DFT results

r2SCAN+rVV10 run on Rh4SbAs3 [Pm] finished: energy of formation = -0.5 eV/atom
r²SCAN run on MoW3Ge [P4/nmm] finished: density = 15.38 g/cm³, energy above competing phases = 31 meV/atom, cohesive energy = 6.72 eV/atom, states at Fermi level = 0.23 per eV per atom
r²SCAN run on SrLiSb [Pnma] finished: volume = 28 Å³/atom; vs lab value: volume = 27.29 Å³/atom (diffraction)
r²SCAN run on AlPmO3 [I4/mcm], H_i center (remark: 4f moments left out) finished: binding energy of one added H atom = -3.52 eV, volume that one added H atom takes up = 5.1 Å³, change of the cell's net moment with one H atom added = 1 μB